Ag3PS4 (space group I-42m) by evGW0@r²SCAN -> calculated lowest direct bandgap 2.474 eV [measured: Ag3PS4 (Pmn21): optical gap = 2.43 eV (at room temperature, by diffuse reflectance)]